Computed values

We ran DFT (PBE) on Ni3Fe in P-6m2 and found that its formation energy is -0.01 eV/atom.

When Pb7S4Se3 in R-3m (ordering with R-3m symmetry, 43% of pairs unlike) is calculated with DFT (PBE), the theoretical density is 7.619 g/cc, the average nearest-neighbor distance ⟨d_NN⟩ is 3.029 angstrom, the lattice parameter a is 4.307 angstrom and the lattice parameter c is 73.88 angstrom.

When Sc4AlInN6 in C2/m (uniaxial [010] strain of +1%, laterally clamped) is calculated with DFT (PBEsol), the average nearest-neighbor distance ⟨d_NN⟩ is 2.169 angstrom, the minimum first-shell distance around N is 2.066 angstrom and the distance from N to its farthest first-shell neighbor is 2.397 angstrom.

We ran DFT (PBE) on Hf2TiS3Se3 in P3m1 (under biaxial strain of -1.2% in the (0001) plane) and found that its computed band gap is 0.00 eV.

When a 2D sheet of Ta4MoS10 is calculated with r2SCAN meta-GGA, the density of states within about 0.2 eV of the Fermi energy is 0.438 states/eV per atom.

We ran PET-OMat-S (machine-learned potential) on ordered W0.5Mo0.5B2 in P-6m2 and found that its formation energy is -0.38 eV/atom.

When Ba2ZrSnO6 in P4/mmm is calculated with r2SCAN meta-GGA (remark: doubtful), the hole effective mass (harmonic mean over directions) is 1.410 m_e.

We ran PET-OMat-S (machine-learned potential) on ZrCrCSi in R3m and found that its bulk elastic modulus is 146 GPa.

We ran DFT (PBEsol) on magnetite (Fe3O4) in Fd-3m (-0.8% biaxial strain in the (001) plane) (remark: doubtful: the average over energy may be far from the value at the Fermi level itself, and can even change the other way) and found that its spin polarisation of the electronic states near the Fermi level is -73.31 %.

When PbV2O6 in Pnma is calculated with DFT (PBEsol), the hole effective mass (harmonic mean over directions) is 1.675 m_e.

When Cu2Ag5In3 in Pm (+3% biaxial strain in the (001) plane) is calculated with DFT (PBE), the lattice parameter a is 6.851 angstrom, the lattice parameter b is 3.226 angstrom, the lattice parameter c is 9.113 angstrom, the theoretical density is 8.504 g/cc, the average nearest-neighbor distance ⟨d_NN⟩ is 2.742 angstrom and the minimum first-shell distance around Ag is 2.678 angstrom.

When MgCdZnS3 in P3m1 is calculated with HSE06@PBE, the computed direct band gap is 2.646 eV.

We ran DFT (PBEsol) on K2WO4 in C2/m (at 6 GPa) and found that its computed band gap is 5.02 eV.

When RhCo3 in Cmmm (+3% shear strain between [001] and [010]) is calculated with DFT (PBE), the average nearest-neighbor distance ⟨d_NN⟩ is 2.473 angstrom, the minimum first-shell distance around Rh is 2.546 angstrom and the distance from Rh to its farthest first-shell neighbor is 2.613 angstrom.

When LaCuOS in P4/nmm (+3% uniaxial strain along [110]) is calculated with DFT (PBEsol), the static k value is 22.3.

We ran r2SCAN meta-GGA on K3LaI6 in Fm-3m (remark: doubtful) and found that its hole effective mass (harmonic mean over directions) is 1.421 m_e.

When TaVS5 in Pm is calculated with DFT (PBE), the density of states within about 0.2 eV of the Fermi energy is 0.478 states/eV per atom.

We ran DFT (PBE) on 2H-gallium(III) arsenide and found that its polycrystalline shear modulus in the Voigt-Reuss-Hill approximation is 36.97 GPa, its Young's modulus (Voigt–Reuss–Hill average) is 90.91 GPa, its ν_H is 0.229, its H_V (empirical estimate) is 5.583 GPa and its polycrystalline P-wave velocity is 4.608 km/s. Measurements on GaAs (F-43m) find a shear modulus of 46.6 GPa, a Knoop hardness of 7.35 GPa (Knoop microindentation) and a longitudinal speed of sound of 5.15 km/s (acoustic velocity for backward Brillouin scattering). Measurements on GaAs (sphalerite, F-43m) find a Poisson's ratio of 0.29. Measurements on GaAs (zincblende, F-43m) find a Young's modulus of 120 GPa.

When AgCu2Al in F-43m is calculated with PET-OMat-S (machine-learned potential), the V/N is 14.0 Å³ per atom.

We ran HSE06 hybrid DFT on Ca2Cr2O5 in Pbam (+1% biaxial strain in the (001) plane) (remark: not the ground state) and found that its computed band gap is 1.73 eV.

We ran DFT (PBE) on Ta2O5 (tantala) in Pmmn (ε_[010] = -0.75%, uniaxial) and found that its computed direct band gap is 3.069 eV. When unstrained Ta2O5 (Amm2) is measured, the band gap is 4.0 eV (powder, diffuse reflectance).

We ran HSE06@PBE on ordered Cd0.5Zn0.5Te in R3m (under biaxial strain of -0.75% in the (0001) plane) and found that its computed direct band gap is 1.713 eV.

When ordered Ge0.25Si0.75C in P3m1 (ε_[0001] = +0.75%, uniaxial) is calculated with WC, the computed direct band gap is 3.220 eV.

We ran PET-OMat-S (machine-learned potential) on InBSb2 in P3m1 (remark: without LO-TO splitting) and found that its highest-frequency Γ mode without LO–TO splitting is 484 1/cm.

We ran r2SCAN meta-GGA on Cu2HN in R3m and found that its V/N is 9.6 Å³ per atom.

When TaTiSi2 in Cmmm is calculated with PW91, the density of states within about 0.2 eV of the Fermi energy is 0.555 states/eV per atom.

When Ge2Ga2O5 in P-3m1 (at 0.5 GPa) is calculated with rev-vdW-DF2, the V/N is 11.8 Å³ per atom.

When Ga4SbP3As2 in Cm (under biaxial strain of -1% in the (001) plane) is calculated with PBEsol+D3(BJ), the computed direct band gap is 0.591 eV.

We ran r2SCAN meta-GGA on ordered Ge1.5Si0.5C in P3m1 (at 0.5 GPa) and found that its V/N is 15.5 Å³ per atom.

We ran PET-OMat-S (machine-learned potential) on Ba3Sr3Mn2N6 in P-6 (+4.5% biaxial strain in the (0001) plane) and found that its E_strain is 4.321 meV per atom and its average of the two in-plane principal stresses (tension taken as positive) is 0.516 GPa.

When TiGe in F-43m is calculated with GW (G0W0@PBE), the computed direct band gap is 0.411 eV.

When In2PI in P3m1 (under biaxial strain of +1.6% in the (0001) plane, other dimensions fixed) is calculated with PBE+D3(BJ), the density of states within about 0.4 eV of the Fermi energy is 0.216 states/eV per atom, the E_strain is 3.454 meV per atom and the average of the two in-plane principal stresses (tension taken as positive) is 1.216 GPa.